Benchmark for HoIrSi (Pnma)

Volume
- calculated, r²SCAN: 17.61 Å³/atom
- calculated, GGA-PBE: 17.86 Å³/atom
- experiment: 17.53 Å³/atom (diffraction)
- experiment: 17.55 Å³/atom (diffraction)